| formula | symmetry | system | theory | remark | result | expt. |
|---|---|---|---|---|---|---|
| Co₂PdPt | Pmmm, No. 47 | - | DFT (PBE) | - | ρ 12.99 g/cm^3; avg. NN distance rNN 2.650 Å; a-axis lattice constant 2.680 Å; unit-cell edge length b 3.733 Å; unit-cell edge length c 5.361 Å; average of the 12 shortest interatomic distances from the Co site 2.667 Å | - |
| CGeSn | Imm2, No. 44 | - | DFT (PBEsol) | - | formation energy 0.57 eV atom⁻¹ | - |
| AgAlBr₆Cs₂ | Fm-3m, No. 225 | - | DFT (PBE) | - | V/N 32.8 Å³ per atom | - |
| wolframite-type ScTaO4 | P2/c | -0.8% biaxial strain in the (100) plane | PET-OMat-S (machine-learned potential) | - | V/N 11.9 Å³ per atom | - |
| CuH2 | P42/mnm | - | DFT (PBE) | - | theoretical bandgap energy 0.00 eV | - |
| ordered InSb₀.₂₅As₀.₇₅ | P-43m, No. 215 | shear strain of +2.25% between the [110] and [001] directions | MACE-MPA-0 (machine-learned potential) | - | E(ε) − E(0) 1.360 meV atom⁻¹; τ 0.620 GPa | - |
| CoFe₂Pd | P4/mmm, No. 123 | biaxially strained by -3% in the (001) plane | EAM (force field) | - | V/N 12.3 Å³ per atom | - |
| CdMn₄S₅ | R-3m, No. 166 | biaxially strained by +1.5% in the (0001) plane | DFT (PBEsol) | doubtful | E(ε) − E(0) 2.592 meV atom⁻¹ | - |
| Co₃NiSi₈ | R-3m, No. 166 | biaxially strained by -1% in the (0001) plane | DFT (PBEsol) | - | V/N 12.4 Å³ per atom | - |
| trigonal LN | - | [11-20] axis strained uniaxially by +1% | DFT (PBEsol) | - | harmonic mean of the directional hole effective masses 1.895 m₀; E(ε) − E(0) 0.443 meV atom⁻¹; axial stress under uniaxial loading (tensile positive) 1.675 GPa | - |
| diamond-cubic Ge | Fd-3m | - | DFT (PBE) | - | average DOS within approximately ±0.2 eV of the Fermi level 0.011 states/eV per atom | - |
| ordered In₀.₂₅Ga₀.₃₇₅Al₀.₃₇₅N | Pm, No. 6 | biaxially strained by +1% in the (100) plane | DFT (PBEsol) | - | a-axis lattice constant 7.633 Å; unit-cell edge length b 3.262 Å; unit-cell edge length c 7.800 Å; ρ 5.412 g/cm^3; avg. NN distance rNN 1.942 Å; min. In–1NN distance 2.093 Å | - |
| Pb₄S₄SeSn | R3m, No. 160 | - | rSCAN | - | theoretical bandgap energy 0.47 eV | - |
| cinnabar mercuric telluride | P3₁21, No. 152 | - | DFT (PBEsol) | - | C44 18.09 GPa; Poisson's ratio (Hill) 0.298; polycrystalline longitudinal elastic wave velocity vl 2.377 km s⁻¹; isotropic aggregate VS 1.274 km s⁻¹; Debye temperature (elastic) 136.4 K | HgTe (F-43m): Poisson's ratio 0.35 (290 K, Hill average from single-crystal stiffnesses), longitudinal speed of sound 2.76 km/s (298 K); HgTe (sphalerite, F-43m): Debye temperature 141 K |
| MoO₉W₂ | Cmmm, No. 65 | [001] axis strained uniaxially by -1.5% | DFT (PBE) | - | theoretical bandgap energy 0.30 eV | - |
| BrClCsIPb | Pmmm, No. 47 | shear strain of +1.5% between the [010] and [100] directions | DFT (PBE) | - | electron effective mass m* 0.20 m₀ | - |
| CoAl2O4 | Fd-3m | on the lattice of CoNi2O4 | DFT (r2SCAN) | - | net magnetic moment μ 0.43 μB per atom | - |
| ordered Ge₀.₅Si₀.₅S₂ | I-4, No. 82 | - | RPBE | - | electron effective mass m* 1.61 m₀ | - |
| Cu2O | Pn-3m | - | PET-OMAD-S+D3(BJ) (machine-learned potential) | - | V/N 12.2 Å³ per atom | volume 12.96 Å³/atom (diffraction) |
| HILi₂O | Pnma, No. 62 | - | DFT (r2SCAN) | doubtful | harmonic mean of the directional hole effective masses 2.335 m₀ | - |
| FeCo3S8 | R-3 | - | DFT (PBE) | - | average DOS within approximately ±0.4 eV of the Fermi level 0.527 states/eV per atom; spin polarization near the Fermi level 36.60 %; maximum local spin moment 0.660 Bohr magnetons | - |
| BeGeP2 | I-42d | +1.5% uniaxial strain along [001] | DFT (PBEsol) | - | E(ε) − E(0) 1.516 meV atom⁻¹; axial stress under uniaxial loading (tensile positive) 1.922 GPa | - |
| ordered CoGa₀.₅Al₀.₅ | P4/mmm, No. 123 | [110] axis strained uniaxially by +3% | PET-OMat-S (machine-learned potential) | - | V/N 12.0 Å³ per atom | - |
| ordered Hf₀.₅Zr₀.₅GeO₄ | I-4, No. 82 | biaxially strained by +1% in the (100) plane | DFT (PBE) | - | theoretical bandgap energy 3.80 eV | - |